Simulation summary

Compound	Symmetry	Functional	E<sub>g</sub>^HSE06 [eV]	observed
orthorhombic Fe<sub>3</sub>VO<sub>6</sub>	Pna2<sub>1</sub>, #33	DFT-HSE06	1.80	-
tetragonal Li<sub>2</sub>MnTiO<sub>4</sub>	I-4m2, #119	DFT-HSE06	1.34	-
LiMn2O4	Imma	DFT-HSE06	2.10	LiMn2O4 (Fd-3m): band gap 1.2 eV
Fe4Mo2O13	P312	DFT-HSE06	1.53	-
4H-BaMnO<sub>3</sub>	-	DFT-HSE06	3.42	-
orthorhombic Fe<sub>3</sub>CrO<sub>6</sub>	Cmc2<sub>1</sub>, #36	DFT-HSE06	2.74	-
monoclinic Ni<sub>5</sub>MnO<sub>8</sub>	C2/m, #12	DFT-HSE06	1.37	-
CsKP3	Fmmm	DFT-HSE06	1.48	-
tetragonal SrMgMn<sub>2</sub>Ge<sub>2</sub>	P4/nmm, #129	DFT-HSE06	0.00	-
monoclinic La<sub>2</sub>CuFeO<sub>6</sub>	P2<sub>1</sub>/c, #14	DFT-HSE06	1.38	-
tetragonal Cu<sub>2</sub>FeHfS<sub>4</sub>	P-4m2, #115	DFT-HSE06	0.00	-
monoclinic CrTiO<sub>3</sub>	Cc, #9	DFT-HSE06	1.80	-
tetragonal Ra<sub>2</sub>BiCoO<sub>6</sub>	I4/mmm, #139	DFT-HSE06	1.28	-
MnFe2O4	R3m	DFT-HSE06	1.40	MnFe2O4 (Fd-3m): optical gap 1.5 eV (nanostructure, 6 nm, diffuse reflectance)
TlMoCl6	R3	DFT-HSE06	2.02	-
tetragonal CoMn<sub>2</sub>O<sub>4</sub>	I4<sub>1</sub>/amd, #141	DFT-HSE06	2.66	-
trigonal ScCrIrO<sub>6</sub>	P-31c, #163	DFT-HSE06	0.58	-
NaCuNiF6	Pc	DFT-HSE06	2.20	-
rhombohedral CrVO<sub>3</sub>	R-3, #148	DFT-HSE06	2.75	-
Ga3CrTe5	P3m1	DFT-HSE06	0.44	-
Na4Ni3F12	R-3	DFT-HSE06	1.94	-
rhombohedral Co<sub>3</sub>V<sub>2</sub>O<sub>8</sub>	R-3m, #166	DFT-HSE06	3.23	-
triclinic Co<sub>3</sub>O<sub>5</sub>	P-1, #2	DFT-HSE06	1.73	-
tetragonal ordered BaMn<sub>2</sub>Sb<sub>0.5</sub>P<sub>1.5</sub>	P4mm, #99	DFT-HSE06	0.60	-